First-principles data

α-Li3N (+3% (10-10) biaxial strain) was studied in PBEsol, where its unit-cell parameter c equals 3.965 Å, its D_calc equals 1.265 g/cm^3, its nearest-neighbor distance averaged over all atoms equals 2.018 Å, its d_min(N–first shell) equals 1.982 Å, its longest N bond length in the first coordination shell equals 2.135 Å and its strain component in the direction normal to (10-10) equals -0.733 %. In experiments on unstrained Li3N (hexagonal, P6/mmm), a = 3.652, c = 3.866 Å and the density is 1.27 g/cm³ (298 K).
Within PBEsol, Be2LiBO3F2 (R32, rhombohedral) (remark: doubtful) is found to have a unit-cell parameter c of 14.96 Å.
Within PBEsol, ordered Mg0.4Zn0.6S (R3m, rhombohedral) (-1.5% (0001) biaxial strain) is found to have a unit-cell parameter c of 48.09 Å, a D_calc of 3.346 g/cm^3, a nearest-neighbor distance averaged over all atoms of 2.339 Å, a d_min(Mg–first shell) of 2.385 Å, a longest Mg bond length in the first coordination shell of 2.447 Å and a strain component in the direction normal to (0001) of 1.077 %.
Bi2MnTe4 (R-3m, rhombohedral) (+4.5% uniaxial strain parallel to [11-20]) was studied in PBE+D3(BJ) (remark: not the ground state), where its unit-cell parameter c equals 39.68 Å, its D_calc equals 7.533 g/cm^3, its nearest-neighbor distance averaged over all atoms equals 2.952 Å, its d_min(Mn–first shell) equals 2.851 Å, its longest Mn bond length in the first coordination shell equals 2.940 Å and its average transverse strain equals -1.485 %. Experimentally, unstrained Bi2MnTe4 (R-3m) has a = 4.331, c = 40.915 Å (powder X-ray diffraction refinement).
Within r2SCAN, ordered ScIn0.5Ga0.5O3 (R3, rhombohedral) (+3% uniaxial strain parallel to [1-100]) is found to have a unit-cell parameter c of 14.07 Å, a D_calc of 5.330 g/cm^3, a nearest-neighbor distance averaged over all atoms of 2.022 Å, a d_min(Ga–first shell) of 1.944 Å, a longest Ga bond length in the first coordination shell of 2.140 Å and an average transverse strain of -1.004 %.
Within PBE, Rb3TiF7 (P4/mbm) (-0.5% uniaxial strain along [100]) is found to have a unit-cell parameter c of 6.047 Å, a D_calc of 3.495 g/cm^3, a nearest-neighbor distance averaged over all atoms of 2.264 Å, a d_min(Rb–first shell) of 2.826 Å, a longest Rb bond length in the first coordination shell of 3.121 Å and an average transverse strain of 0.172 %. In the lab, unstrained Rb3TiF7 (K3SiF7 type, P4/mbm) shows a = 8.202, c = 5.979 Å. In the lab, unstrained Rb3TiF7 (phase not stated) shows a density of 3.63 g/cm³.
ordered Pt2Ge1.5Si1.5 (P-6m2, hexagonal) (+2% uniaxial strain parallel to [11-20]) was studied in PBE, where its unit-cell parameter c equals 12.34 Å, its D_calc equals 10.34 g/cm^3, its nearest-neighbor distance averaged over all atoms equals 2.526 Å, its d_min(Pt–first shell) equals 2.474 Å, its longest Pt bond length in the first coordination shell equals 2.785 Å and its average transverse strain equals -0.822 %.
Ge5Si9 (R3m, rhombohedral) (-3% (10-10) biaxial strain) was studied in PBE, where its unit-cell parameter c equals 65.39 Å, its D_calc equals 3.552 g/cm^3, its nearest-neighbor distance averaged over all atoms equals 2.348 Å, its d_min(Si–first shell) equals 2.310 Å, its longest Si bond length in the first coordination shell equals 2.403 Å and its strain component in the direction normal to (10-10) equals 1.566 %.
Within PBE, ordered Si0.5Ge0.5 (P-6m2, hexagonal) (-1% (10-10) biaxial strain) is found to have a unit-cell parameter c of 6.456 Å, a D_calc of 3.848 g/cm^3, a nearest-neighbor distance averaged over all atoms of 2.388 Å, a d_min(Ge–first shell) of 2.412 Å, a longest Ge bond length in the first coordination shell of 2.481 Å and a strain component in the direction normal to (10-10) of 0.434 %.
Within PBEsol, GaSc2YN4 (I4/mmm, tetragonal) (-2% (100) biaxial strain) is found to have a unit-cell parameter c of 8.650 Å, a D_calc of 5.562 g/cm^3, a nearest-neighbor distance averaged over all atoms of 2.125 Å, a d_min(Sc–first shell) of 2.156 Å, a longest Sc bond length in the first coordination shell of 2.336 Å and a strain component in the direction normal to (100) of 1.398 %.
ordered PdSi0.25Ge0.75 (I4mm, tetragonal) (-0.8% uniaxial strain parallel to [100]) was studied in PBE, where its unit-cell parameter c equals 10.39 Å, its D_calc equals 8.893 g/cm^3, its nearest-neighbor distance averaged over all atoms equals 2.565 Å, its d_min(Pd–first shell) equals 2.495 Å, its longest Pd bond length in the first coordination shell equals 3.029 Å and its average transverse strain equals 0.180 %.
Within PBEsol, AlNiCo (P3m1, trigonal) (-2.25% (10-10) biaxial strain) is found to have a unit-cell parameter c of 5.713 Å, a D_calc of 7.199 g/cm^3, a nearest-neighbor distance averaged over all atoms of 2.414 Å, a d_min(Co–first shell) of 2.410 Å, a longest Co bond length in the first coordination shell of 2.626 Å and a strain component in the direction normal to (10-10) of 2.053 %.
hcp Li was studied in PBEsol (remark: doubtful), where its unit-cell parameter c equals 5.003 Å. Measurements on it find a = 3.111, c = 5.093 Å (78 K, diffraction).
ordered MgSe0.25Te0.75 (P-4m2, tetragonal) (+1.5% (100) biaxial strain) was studied in PBEsol, where its unit-cell parameter c equals 12.71 Å, its D_calc equals 3.634 g/cm^3, its nearest-neighbor distance averaged over all atoms equals 2.725 Å, its d_min(Se–first shell) equals 2.619 Å, its longest Se bond length in the first coordination shell equals 2.638 Å and its strain component in the direction normal to (100) equals -1.381 %.
Within PBEsol, YSc2In2N5 (R3m) (-0.75% uniaxial strain along [11-20]) is found to have a unit-cell parameter c of 39.48 Å, a D_calc of 6.459 g/cm^3, a nearest-neighbor distance averaged over all atoms of 2.281 Å, a d_min(Sc–first shell) of 2.243 Å, a longest Sc bond length in the first coordination shell of 2.311 Å and an average transverse strain of 0.184 %.
ordered Ge0.75Sn0.25 (P-4m2, tetragonal) (-1% (100) biaxial strain) was studied in PBE, where its unit-cell parameter c equals 5.943 Å, its D_calc equals 5.273 g/cm^3, its nearest-neighbor distance averaged over all atoms equals 2.551 Å, its d_min(Ge–first shell) equals 2.517 Å, its longest Ge bond length in the first coordination shell equals 2.647 Å and its strain component in the direction normal to (100) equals 0.619 %.